Si2Te3 [P-31m]
functional: rVV10
density of states within about 0.4 eV of the Fermi level: 0.341 states/eV per atom
shear modulus (Hill average): 12.72 GPa
Young's modulus (Hill average): 33.66 GPa
elastic constant C11: 72.01 GPa
elastic constant C12: 29.41 GPa
elastic constant C13: 16.83 GPa

Nb₂CN [P3m1, trigonal]
functional: PBEsol
remark: without LO-TO splitting
highest zone-center phonon frequency: 658 cm⁻¹

Rh₃Sn [I4/mmm, tetragonal], -3% isotropic strain within the (100) plane
functional: rMS-RPBEl
density of states within about 0.2 eV of the Fermi level: 1.257 states/eV per atom
mean Fermi velocity: 2.129 10⁵ m/s

Pb₄SnSTe₄ [R3̄m, rhombohedral]
functional: HSE06
calculated smallest direct gap: 0.699 eV

HfZrPtSe₆ [P3m1, trigonal], +1% isotropic strain within the (0001) plane
functional: LDA
density of states within about 0.2 eV of the Fermi level: 0.169 states/eV per atom
energy relative to the unstrained cell: 2.091 meV/atom
mean in-plane stress, positive in tension: 1.531 GPa

HgZn₃SeS₃ [Pmm2, orthorhombic]
functional: PET-OMat-S (machine-learned potential)
shear modulus (Hill average): 27.28 GPa
Young's modulus (Hill average): 71.13 GPa
highest zone-centre vibration of the computed cell: 305.7 cm⁻¹
Poisson's ratio (Hill average): 0.303
longitudinal speed of sound in a polycrystal: 4.288 km/s
transverse speed of sound in a polycrystal: 2.278 km/s

LaLuIr₄B₄N₂ [Cmmm, orthorhombic]
functional: LDA
remark: doubtful: it includes the strain energy of another functional's geometry
energy of mixing from LaIr2B2N and LuIr2B2N in the I4/mmm structure: 6.127 meV/atom

MgZn₂As₂ [P3̄m1, trigonal], cell parameters taken from MgZn₂P₂
functional: evGW0@r2SCAN
calculated smallest direct gap: 1.999 eV

La3Y3Bi3TeSe2 [Cm]
functional: PBEsol
formation energy: -1.39 eV per atom

BaPdInAl [R3m, rhombohedral]
functional: PET-OMat-S (machine-learned potential)
bulk modulus: 44 GPa

Pb5SSeTe3 [R3m]
functional: r2SCAN
calculated band gap: 0.89 eV

Sb₄S₂Te₃Se [Pm, monoclinic]
functional: LDA
remark: doubtful: it includes the strain energy of another functional's geometry
formation energy: -0.22 eV per atom

Ba₃SiSe₅ [I4/mcm, tetragonal]
functional: PBEsol
elastic Debye temperature: 219.9 K

hexagonal trisodium antimonide [P6₃/mmc, hexagonal], 4 GPa
functional: HSE06
calculated band gap: 1.44 eV
measured: Na3Sb (hexagonal, P63/mmc): band gap 1.1 eV (n-type photocathode)

LaYRh₂ [Pm, monoclinic]
functional: r2SCAN+SOC
calculated band gap: 0.00 eV

2H delafossite AuAlO₂
functional: HSE06
lattice constant a: 2.908 Å
lattice constant c: 12.14 Å
density: 9.560 g/cm³
mean distance to the nearest neighbour: 1.967 Å

IrRhZnSi [F4̄3m, cubic]
functional: AM05
calculated band gap: 0.00 eV

Pb₃GeSe₄ [P4/mmm, tetragonal], cell parameters taken from Pb₃SnSe₄
functional: HSE06
calculated smallest direct gap: 0.692 eV

GeBiSe₃ [R3̄, rhombohedral]
functional: optPBE-vdW
formation energy: -0.34 eV per atom

ThSi2-type yttrium disilicide [I4₁/amd, tetragonal], -1.5% isotropic strain within the (110) plane
functional: optB88-vdW
volume: 19.0 Å³ per atom
measured: unstrained YSi2 (P6/mmm): volume 17.53 Å³/atom (diffraction)

insoluble anhydrite (calcium sulphate), under uniaxial strain of -0.8% in the [100] direction
functional: r2SCAN
volume: 12.6 Å³ per atom
measured: unstrained CaSO4 (Cmcm): volume 12.73 Å³/atom (diffraction)

BaAu [P63/mmc], on the lattice of BaIr
functional: HISS
calculated band gap: 0.00 eV

titanium(II) oxide (TiO) [P6̄m2, hexagonal]
functional: BEEF-vdW
volume: 9.9 Å³ per atom
measured: TiO (Fm-3m): volume 9.89 Å³/atom (diffraction)

LuTaN₂O [Fmm2, orthorhombic]
functional: r2SCAN
formation energy: -2.06 eV per atom